With LAK, we obtain for gallane (Immm, orthorhombic) (on the lattice of AlH3) a DOS near E_F (about ±0.2 eV) of 0.063 states/eV per atom.
Calculations on AlAuZr (P63/mmc, hexagonal) (+1.5% uniaxial strain along [11-20]) with HSEsol yield a DOS near E_F (about ±0.2 eV) of 0.519 states/eV per atom, a strain energy per atom of 3.048 meV per atom and a σ_uniaxial (tensile > 0) of 2.939 GPa.
Calculations on AlRu4Mo3 (Cmmm, orthorhombic) with HSE12 yield a DOS near E_F (about ±0.2 eV) of 0.392 states/eV per atom.
With r2SCAN, we obtain for GaCo4Y (F-43m, cubic) (-3% uniaxial strain along [001]) a DOS near E_F (about ±0.2 eV) of 0.889 states/eV per atom, a spin polarization ratio near the Fermi energy of -44.56 %, a maximum local spin moment of 1.800 μ_B, a strain energy per atom of -3.862 meV per atom and a σ_uniaxial (tensile > 0) of 1.002 GPa. When unstrained GaCo4Y (alloy, P6/mmm) is measured, the ordered moment is 0.9 μB (for Co, 293 K, neutron powder diffraction).
Calculations on Y3C2 (P-3m1) with HSE06 yield a DOS near E_F (about ±0.2 eV) of 0.252 states/eV per atom.
Calculations on In2Pt3S2 (R-3m, rhombohedral) (on the lattice of Rh3In2S2) with HSE06 yield a DOS near E_F (about ±0.2 eV) of 0.346 states/eV per atom.
Calculations on CuAu3La2 (Pmm2, orthorhombic) with r2SCAN+D3(BJ) yield a DOS near E_F (about ±0.2 eV) of 0.672 states/eV per atom.
With HSE12s, we obtain for D019 MoCo3 (P63/mmc) a DOS near E_F (about ±0.2 eV) of 0.233 states/eV per atom, a spin polarization ratio near the Fermi energy of -22.06 % and a maximum local spin moment of 2.584 μ_B.
With LDA (VWN), we obtain for CoSnSi (F-43m) a DOS near E_F (about ±0.2 eV) of 0.504 states/eV per atom and a mean magnitude of the group velocity on the Fermi surface of 6.007 10⁵ m/s.
Calculations on Al2PdY (Cmcm, orthorhombic) with LDA yield a DOS near E_F (about ±0.2 eV) of 0.484 states/eV per atom.
With HISS, we obtain for Ga3B2NAs4 (R3m) a DOS near E_F (about ±0.2 eV) of 0.019 states/eV per atom.
With LDA, we obtain for Sn3Ge2C (I-4m2, tetragonal) a DOS near E_F (about ±0.2 eV) of 0.156 states/eV per atom.
With HISS, we obtain for CuTl3Sb2Te2 (P-4m2) a DOS near E_F (about ±0.2 eV) of 0.024 states/eV per atom.
Calculations on Cu3SbSe4 (P-43m, cubic) with PBEsol yield a DOS near E_F (about ±0.2 eV) of 0.366 states/eV per atom.
With PBEsol+D3(BJ), we obtain for InAl2 (C2/m, monoclinic) a DOS near E_F (about ±0.2 eV) of 0.437 states/eV per atom.
With r2SCAN, we obtain for W4MoTa3 (Cmmm, orthorhombic) a DOS near E_F (about ±0.2 eV) of 0.503 states/eV per atom.